Calculated properties

| Compound | Space group | Case | Method | Remark | Calculated smallest valence-to-conduction band gap at the same k-point [eV] | measured |
|---|---|---|---|---|---|---|
| diopside (CaMgSi2O6) | C2/c | - | DFT (PBEsol) | - | 5.323 | - |
| Al3B5N8 | Cm | -1% uniaxial strain along [100] | DFT (PBEsol) | - | 3.081 | - |
| Ba3Ge2 | P43212 | on the lattice of Ba3Sn2 | HSE06 hybrid DFT | doubtful: the step to a band edge, which was taken from another method's bands, may not hold here | 0.654 | - |
| InGaN2 | R-3m | - | B3LYP | - | 2.044 | In0.5Ga0.5N (alloy, wurtzite, P63mc): band gap = 1.75 eV (film, 295 K, optical absorption) |
| Ti3SiC4 | P-43m | - | r²SCAN+SOC | - | 1.014 | - |
| CdIn2SiO6 | I4/m | - | HSE06 hybrid DFT | - | 1.755 | - |
| YTaO4 | P-4m2 | at 9 GPa | RPBE | - | 2.973 | YTaO4 (C2/c) at ambient pressure: band gap = 5.0 eV (transmittance) |
| ScTaO4 | P-4m2 | - | HSE06 hybrid DFT | - | 4.397 | - |
| InGa3O6 | Cm | -3% uniaxial strain along [001] | DFT (PBE) | - | 1.277 | In0.5Ga1.5O3 (alloy, monoclinic beta-Ga2O3 type (dominant), C2/m): band gap = 4.55 eV (film) |
| AlAs | - | -1.5% uniaxial strain along [111] | DFT (PBEsol) | - | 1.844 | unstrained AlAs (zincblende, F-43m): smallest direct gap = 3.0 eV |
| Mg3WO6 | R-3 | - | HSE03 | - | 4.397 | - |
| ZnCdSSe | Pm | - | DFT (PBEsol) | - | 0.814 | Cd0.5Zn0.5S0.5Se0.5 (wurtzite, P63mc): band gap = 2.43 eV (film, 300 K, optical transmission) |
| rutile HfO2 | - | - | HSE06 hybrid DFT | - | 5.614 | HfO2 (monoclinic, P21/c): smallest direct gap = 5.61 eV (powder, 300 K, diffuse reflectance) |
| HgHF | F-43m | - | DFT (PBE) | - | 1.366 | - |
| Rb4Ca3CdCl12 | Im-3m | +1.5% uniaxial strain along [001], other dimensions held | HSE06@PBE | - | 6.124 | - |
| GaSe | P63/mmc | on the lattice of GaS | HSE06 hybrid DFT | - | 2.537 | unstrained GaSe (P63/mmc): smallest direct gap = 1.97 eV (powder, diffuse reflectance) |
| MgSnPbBr6 | P312 | at 2 GPa | HSE06@PBE | - | 2.614 | - |
| YSc2Al3N6 | C2 | - | rSCAN | - | 2.164 | - |
| In2PAs | P-4m2 | at 4 GPa | HSE06 hybrid DFT | - | 0.825 | - |
| GeSi5N8 | Pm | -3% uniaxial strain along [010] | HSE06@PBE | - | 5.666 | - |
| MoSTe | - | ultrathin sheet, -1% uniaxial strain along a shortest lattice vector | r2SCAN meta-GGA | - | 1.507 | - |
| LiHNb2O6 | R3 | at 1.5 GPa | HSE06 hybrid DFT | - | 4.674 | - |
| CdZnO2 | P3m1 | - | HSE03 | - | 1.221 | - |
| Cu3AsS4 | Pmn21 | +1% biaxial strain in the (001) plane | HSE06 hybrid DFT | - | 0.622 | unstrained Cu3AsS4 (Pmn21): smallest direct gap = 1.44 eV (optical and photocurrent spectra) |
| In3Ga5Te3Se5 | P3m1 | +3% biaxial strain in the (0001) plane | DFT-LDA | doubtful: the gap is so narrow that the bands may be crossed or inverted | 0.069 | - |
| Zr3Si3N8 | C2 | - | DFT (PBEsol) | - | 1.544 | - |
| YInB2N4 | Cm | - | HSE06@PBE | - | 1.876 | - |
| CdZnCl4 | C2/m | +3% shear strain between [010] and [001] | optB86b-vdW | - | 3.752 | - |
| Ba4CaSn5O15 | P4/mmm | - | LAK | - | 2.824 | - |
| MgGa2O4 | R3m | - | PBE0@PBE | - | 5.029 | - |
| Pb2SnTiO6 | P4/mmm | - | revPBE | - | 1.867 | - |
| 10H-SiC | P3m1 | - | HSE06@PBE | - | 4.166 | SiC (cubic, F-43m): smallest direct gap = 6.0 eV (300 K) |